Simulation summary

Task: estimate the r2SCAN+SOC result for Ir8AgAu in P2/m.
Answer: atomic volume 15 Å3/atom

Task: estimate the PBEsol result for Ag1 Sc2 in I4/mmm.
Answer: atomic volume 21 Å3/atom

Task: estimate the PET-OMAD-S+D3(BJ) (machine-learned potential) result for Hg3 S4 Sn1 in P-43m ((001) plane strained biaxially by +2%).
Answer: atomic volume 26 Å3/atom

Task: estimate the EAM (force field) result for Cu7 Pt5 in Cmmm.
Answer: atomic volume 13 Å3/atom

Q: What does HSEsol give for Hf1 In2 Rh4 Si1 in P4/mmm ((001) plane strained biaxially by -2%)?
A: The atomic volume is 15 Å3/atom.

Q: What does rev-vdW-DF2 give for O2 S1 Se1 Te2 in Pm ((001) plane strained biaxially by -2%) (remark: doubtful: it relaxed to a cell whose proportions differ from the given one's by over 8%)?
A: The atomic volume is 19 Å3/atom.

Task: estimate the rMS-RPBEl result for Au1 Cu1 Pd2 Sn2 in P3m1.
Answer: atomic volume 17 Å3/atom

Q: What does r2SCAN give for YLuAl2O6 in P4/mmm?
A: The atomic volume is 10 Å3/atom.

Task: estimate the SevenNet-l3i5 (machine-learned potential) result for Hf1 Ni1 Ru1 Zr1 in P4mm.
Answer: atomic volume 17 Å3/atom

Q: What does TM give for Mg4Mo2N in I4/mmm?
A: The atomic volume is 17 Å3/atom.

Task: estimate the PET-MAD-S 1.6 (machine-learned potential) result for Al1 In4 P3 Sb2 in Imm2 (external pressure of 2 GPa).
Answer: atomic volume 27 Å3/atom

Q: What does PBEsol give for pyrite-type PbO2 in Pa-3 (+3% uniaxial strain along [111])?
A: The atomic volume is 13 Å3/atom.
When unstrained PbO2 (P42/mnm) is measured, the volume is 13.88 Å³/atom (diffraction).